Simulation summary

| Formula | Space group | System | Method | Atomic volume [Å3/atom] | experiment |
|---|---|---|---|---|---|
| rhombohedral ordered Sn0.75Ge0.25O2 | R-3, No. 148 | - | PBEsol | 11 | - |
| rhombohedral Sc6InN7 | R-3, No. 148 | - | r2SCAN | 12 | - |
| tetragonal Mg4GeS5 | I4, No. 79 | - | LDA | 17 | - |
| tetragonal CsMg4P3 | P4/mmm, No. 123 | - | LDA | 24 | - |
| rutile iridium oxide | - | -1.5% [001] uniaxial strain | optB88-vdW | 11 | unstrained IrO2 (P42/mnm): volume = 10.68 Å³/atom (diffraction) |
| monoclinic HfZrS2Te2 | Cm, No. 8 | - | HSE06+D3(BJ) | 25 | - |
| monoclinic RbIBr | C2/m, No. 12 | - | r2SCAN | 46 | - |
| triclinic Li4Si2SeS5 | P1, No. 1 | - | PBEsol | 20 | - |